Calculated properties

crystal  symmetry  theory  result  lab value
In₂HgS₄ thiospinel  -  GGA-PBEsol  cell length a 10.875 Å  a = 10.812 Å (spinel)
monoclinic NbInO₄  -  vdW-DF3-opt2  cell length a 4.864 Å; lattice constant b 5.821 Å; lattice constant c 5.168 Å; lattice parameter β 91.01 deg  a = 4.836, b = 5.771, c = 5.144 Å (powder X-ray diffraction, on the paper's own axes)
cubic Laves phase Co₂Ta  -  LDA  cell length a 6.582 Å  a = 6.72 Å (MgCu2 type (C15))
Sb2O3  Fd-3m  r2SCANh  cell length a 11.303 Å  a = 11.152 Å (senarmontite, cubic, 299 K)
Cs₂Sb  Pnma, #62  MS2  cell length a 16.444 Å; lattice constant b 6.460 Å; lattice constant c 11.146 Å  a = 15.985, b = 6.319, c = 10.995 Å (diffraction, on the paper's own axes)
alpha-Ta₂C  P3̄m1, #164  AM05  cell length a 3.090 Å; lattice constant c 4.917 Å  a = 3.106, c = 4.946 Å (293 K, diffraction)
Th₂S₃  Pnma, #62  revTPSS  cell length a 10.871 Å; lattice constant b 3.923 Å; lattice constant c 10.803 Å  a = 10.99, b = 3.96, c = 10.85 Å (diffraction, on the paper's own axes)
columbite Nb₂CoO₆  -  r2SCAN0  cell length a 14.095 Å; lattice constant b 5.703 Å; lattice constant c 5.017 Å  a = 14.148, b = 5.712, c = 5.045 Å (diffraction, on the paper's own axes)